Simulation summary

Tl2GaGe2Si2BO12 in I-4
functional: r²SCAN
volume: 14.5 Å³ per atom

zinc blende CoN
functional: r²SCAN+rVV10
volume: 9.5 Å³ per atom

Ag8SeTl in Cmcm, No. 63
functional: r²SCAN+rVV10
volume: 19.2 Å³ per atom

B19 AuCd in Pmma, No. 51
functional: r²SCAN
volume: 18.8 Å³ per atom
observed: volume = 18.27 Å³/atom (diffraction)

P2Pt2S3 in C2/c, No. 15
functional: r²SCAN
volume: 20.1 Å³ per atom

Ca2NbMoO6 in P21/c
functional: r²SCAN+U
volume: 12.2 Å³ per atom

U2Mo in P6/mmm
functional: LDA
volume: 17.3 Å³ per atom

RuPtSb6 in C2/m
functional: r²SCAN+rVV10
volume: 25.3 Å³ per atom